Simulation summary

GeS, atomically thin sheet
functional: r²SCAN+rVV10
hole eff. mass (directional harmonic avg.): 0.182 m_e

CsCl-type IrTi
functional: PW91
V/N: 15.2 Å3/atom
measured: IrTi (P4/mmm): volume 14.74 Å³/atom (diffraction)

VH2 in Fm-3m, no. 225, cell parameters taken from TiH2
functional: WC
DOS near EF (about ±0.2 eV): 0.593 states/eV per atom
mean carrier speed at the Fermi energy: 2.888 10⁵ m/s
largest single-site spin moment (m_max): 0.000 μ_B

Sc2AlP3 in P-6m2
functional: optB88-vdW
V/N: 18.4 Å3/atom

Ge3Hf3N8 in P-6, no. 174, biaxial ε∥ = +2%, (0001) plane
functional: PET-OMat-S (machine-learned potential)
V/N: 15.3 Å3/atom

SnCdSeTe in Pmm2, no. 25
functional: PBEsol
remark: without LO-TO splitting
top zone-centre optical mode: 140 1/cm

PdIn in Pm-3m, no. 221
functional: MACE-MPA-0 (machine-learned potential)
V/N: 17.8 Å3/atom

Ca3CoGe5O14 in P321, no. 150
functional: r²SCAN
magnetization M: 0.13 μ_B/atom

TaMoIr3Co3 in Amm2, +1.5% biaxial strain in the (010) plane
functional: PBE
DOS near EF (about ±0.2 eV): 0.747 states/eV per atom

ordered Ga0.5Al0.5N in P3m1, no. 156, P = 5 GPa
functional: HSE06@PBE
computed E_gap: 4.31 eV

Sr2CoMnO5 in Ima2, no. 46
functional: r²SCAN
largest single-site spin moment (m_max): 3.690 μ_B

W3Ge2Si4 in Fmm2, no. 42, uniaxial strain ε = +2.4% along [010]
functional: PBEsol
a: 4.574 Å
cell parameter along the b axis: 14.08 Å
c: 7.917 Å
ρ: 10.54 g/cm³
mean nearest-neighbour distance: 2.610 Å
distance from tungsten to the closest atom in its first coordination shell: 2.615 Å

rock-salt TiN in Fm-3m, at 3 GPa
functional: PBE
remark: without LO-TO splitting
top zone-centre optical mode: 518 1/cm

cubic SrHfO3, P = 3 GPa
functional: PBE
a: 4.114 Å
ρ: 7.490 g/cm³
mean nearest-neighbour distance: 2.228 Å
distance from hafnium to the closest atom in its first coordination shell: 2.057 Å
first-shell Hf bond distance (max.): 2.057 Å
ΔV/V0: -1.754 %
measured: SrHfO3 (perovskite) at ambient pressure: density 7.74 g/cm³ (from unit-cell volume); SrHfO3 (perovskite, Pm-3m) at ambient pressure: a = 4.08 Å (cubic perovskite cell)

CdMgSn2O6 in R3, no. 146, biaxial ε∥ = -2.4%, (11-20) plane
functional: HSE06
computed E_gap: 3.26 eV

B20 CoSi in P213
functional: PET-OMat-S (machine-learned potential)
V/N: 10.9 Å3/atom

ordered In0.5Al0.5N in Cm, no. 8
functional: PBEsol
CBM effective mass: 0.16 m_e

ordered MgI1.25Br0.75, atomically thin sheet, ε_biax = +1.5% in plane
functional: PET-OMAD-S (machine-learned potential)
strain-induced change in total energy: 2.436 meV/atom
mean in-plane stress (σxx + σyy)/2 (negative in compression): 0.542 N/m

Sc2Ru3Cu3C2 in P4mm, no. 99
functional: PET-MAD-S 1.6 (machine-learned potential)
V/N: 13.1 Å3/atom

ordered Sc0.8Ga0.2N in C2/m, no. 12, biaxial ε∥ = +1%, (100) plane
functional: PET-OMat-S (machine-learned potential)
V/N: 11.4 Å3/atom

ordered AlP0.5As0.5 in P3m1, no. 156, uniaxial strain ε = -2.4% along [0001]
functional: PBE
computed E_gap: 1.63 eV

LiBeP in P4/nmm, no. 129, biaxial ε∥ = +1%, (001) plane
functional: HSE06
computed smallest direct gap: 2.308 eV

GaTe in R3m, no. 160
functional: PBE+D3(BJ)
remark: without LO-TO splitting
top zone-centre optical mode: 286 1/cm
measured: GaTe (monoclinic, C2/m): highest zone-centre phonon 283.8 cm⁻¹ (angle-resolved polarized Raman)

AgCuGa2Se4 in I-4, no. 82, uniaxial strain ε = -0.75% along [110]
functional: PBEsol
strain-induced change in total energy: 0.277 meV/atom
uniaxial stress σ (positive in tension): -0.512 GPa